Calculated properties

formula, space group, system, method, result, measured
V-Au compound VAu₄, C2/m, shear strain of +1.2% between the [010] and [100] directions, PBEsol, magnetic moment per atom 0.00 μB/atom, unstrained VAu4 (I4/m): saturation moment per atom = 0.2013 μB (pulsed-field magnetization)
Ta-Ru-Ir-Co compound Ta₂Ru₃IrCo₂, Pmm2, -, r2SCAN, calculated bandgap 0.00 eV, -